| Crystal | Symmetry | Case | experimental value | Theory | Remark | Result |
|---|---|---|---|---|---|---|
| diamond-cubic Ge | Fd-3m | - | volume 22.63 Å³/atom (298 K, diffraction) | vdW-DF2 | - | mean atomic volume 27 Å³/atom |
| monoclinic MgZn$_{3}$O$_{4}$ | C2/m | - | - | DFT-r2SCAN | - | mean atomic volume 10 Å³/atom |
| monoclinic HfZrTi$_{2}$O$_{8}$ | Pm | (001) plane strained biaxially by +1.6% | - | DFT-PBE | - | unit-cell edge length a 6.365 Å; length of lattice vector b 3.987 Å; c lattice constant 9.107 Å; density ρ 3.545 g/cm^3; average nearest-neighbor distance 1.903 Å; shortest bond length from Hf to its first coordination sphere 1.966 Å |
| TiGeO4 | P21/c | on the lattice of SnGeO4 | - | LAK | - | hole eff. mass (directional harmonic avg.) 1.889 m_0 |
| CaSrZr2O6 | P4/mmm | - | - | DFT-PBE | - | conduction-band effective mass 0.52 m_0 |
| rhombohedral TaNbSi$_{2}$ | R$\bar{3}$m | under 4 GPa | - | rSCAN | - | density of states within about 0.2 eV of the Fermi energy 0.572 states/eV per atom; mean Fermi velocity ⟨v$_{F}$⟩ 5.300 10⁵ m/s |
| wurtzite BP | P63mc | - | BP (F-43m): shear modulus 136 GPa, Young's modulus 324 GPa | WC | - | shear modulus (VRH average) 163.9 GPa; polycrystalline Young's modulus (Hill) 372.2 GPa; C11 413.2 GPa; C12 63.83 GPa; C13 28.57 GPa |
| anatase-type ZrO2 | I41/amd | at 3 GPa | ZrO2 (baddeleyite, P21/c) at ambient pressure: density 5.7 g/cm³ (specific gravity) | DFT-PBE | - | unit-cell edge length a 4.015 Å; c lattice constant 10.68 Å; density ρ 4.754 g/cm^3; average nearest-neighbor distance 2.072 Å; average Zr-site bond length (6 nearest neighbors) 2.100 Å |
| monoclinic BaMn$_{3}$Fe$_{4}$O$_{12}$ | C2/m | - | - | DFT-r2SCAN | - | computed lowest unoccupied minus highest occupied band energy on the Brillouin-zone sampling grid (can exceed the band gap, 0 if smaller than 0.1 eV) 0.00 eV |
| Si5C3Ge2 | Imm2 | at 1.5 GPa | - | PET-MAD-S 1.6 (machine-learned potential) | - | mean atomic volume 14 Å³/atom |
| orthorhombic In$_{2}$GaAlAs$_{4}$ | Pmm2 | strained +3.6% in shear between [100] and [001] | - | DFT-HSE06 | - | computed bandgap energy 0.7 eV |
| Ga4Se3S | P-6m2 | - | - | DFT (LDA) | doubtful: it includes the strain energy of another functional's geometry | heat of formation -0.6 eV atom⁻¹ |
| monoclinic Y$_{2}$TaSbO$_{8}$ | Cm | - | - | MACE-MPA-0 (machine-learned potential) | - | heat of formation -2.9 eV atom⁻¹ |
| orthorhombic AlB$_{3}$N$_{4}$ | Imm2 | - | - | DFT (LDA) | - | computed minimum direct band gap 3.057 eV |
| NbSnS2Se2 | P3m1 | +1.6% biaxial strain in the (0001) plane | - | rev-vdW-DF2 | - | strain along the (0001) plane normal -1.065 % |
| tetragonal Ba$_{2}$InAsO$_{6}$ | P4/mmm | - | - | DFT-PBEsol | - | mean atomic volume 14 Å³/atom |
| hexagonal TiWAl | P$\bar{6}$m2 | - | - | DFT-r2SCAN | - | mean atomic volume 16 Å³/atom |
| orthorhombic SrInSn | Pnma | - | - | MACE-MPA-0 (machine-learned potential) | - | heat of formation -0.5 eV atom⁻¹ |
| SnGeSi2O8 | Pmmm | +2.4% uniaxial strain along [010] | - | DFT-PBEsol | - | unit-cell edge length a 2.847 Å; length of lattice vector b 6.414 Å; c lattice constant 6.297 Å; density ρ 5.423 g/cm^3; average nearest-neighbor distance 1.851 Å; shortest bond length from O to its first coordination sphere 1.810 Å |
| BeLa3PS4 | P-43m | +3.6% biaxial strain in the (111) plane, other dimensions held | - | PET-OMAD-S (machine-learned potential) | - | E$_{strain}$ 30.28 meV per atom; mean biaxial stress (tension positive) 4.912 GPa |
| monoclinic Ba$_{2}$SrTi$_{3}$O$_{9}$ | Pm | - | - | DFT-PBE | - | shortest bond length from Sr to its first coordination sphere 2.651 Å; d$_{max}$ from Sr to its first coordination shell 3.024 Å |
| Rb4Cu3VF12 | I4/mmm | - | - | PBE+U | - | heat of formation -2.6 eV atom⁻¹ |
| tungsten disulfide (WS$_{2}$) | - | 2D sheet, under an in-plane biaxial strain of -1% | - | DFT-HSE06 | - | computed minimum direct band gap 2.588 eV |
| orthorhombic In$_{2}$AlAs$_{2}$Sb | Imm2 | - | - | PET-OMAD-S (machine-learned potential) | - | lowest Γ-point phonon frequency excluding acoustic modes (imaginary reported as negative) 48.03 1/cm |
| tetragonal Sc$_{2}$PbTiO$_{6}$ | P4/mmm | - | - | DFT-PBE | - | conduction-band effective mass 1.40 m_0 |
| Na4Mn4PAs3 | P4mm | +1.6% biaxial strain in the (100) plane | - | DFT-PBEsol | - | maximum spin magnetic moment on a single atom 3.323 Bohr magnetons; E$_{strain}$ 2.664 meV per atom; mean biaxial stress (tension positive) 1.482 GPa |
| NbWS2Se2 | - | sheet, +1.5% biaxial strain in its plane | - | DFT-PBEsol | - | density of states within about 0.2 eV of the Fermi energy 0.488 states/eV per atom; E$_{strain}$ 6.037 meV per atom; avg. in-plane σ$_{2D}$ (tension > 0) 2.105 N/m |
| orthorhombic CdSTe$_{4}$ | Pmn2$_{1}$ | - | - | MS2 | - | density of states within about 0.4 eV of the Fermi energy 0.540 states/eV per atom |
| Fe2RuPd2Ni3 | Pmm2 | +1.5% biaxial strain in the (010) plane | - | DFT-PBEsol | - | density of states within about 0.2 eV of the Fermi energy 1.072 states/eV per atom; spin polarization near the Fermi level -12.80 %; maximum spin magnetic moment on a single atom 3.110 Bohr magnetons |
| hexagonal MnPdGe | P$\bar{6}$2m | - | - | DFT-PBEsol | - | computed bandgap energy 0.0 eV |
| monoclinic AuCu$_{5}$Sn$_{4}$Bi$_{2}$ | Cm | (001) plane strained biaxially by -1.5% | - | DFT-r2SCAN | - | d$_{max}$ from Au to its first coordination shell 3.011 Å; strain along the (001) plane normal 1.237 % |
| Al3NP2 | P3m1 | +3% biaxial strain in the (0001) plane, other dimensions held | - | DFT-PBE | without LO-TO splitting | maximum zone-center phonon frequency (no LO-TO splitting) 641 1/cm |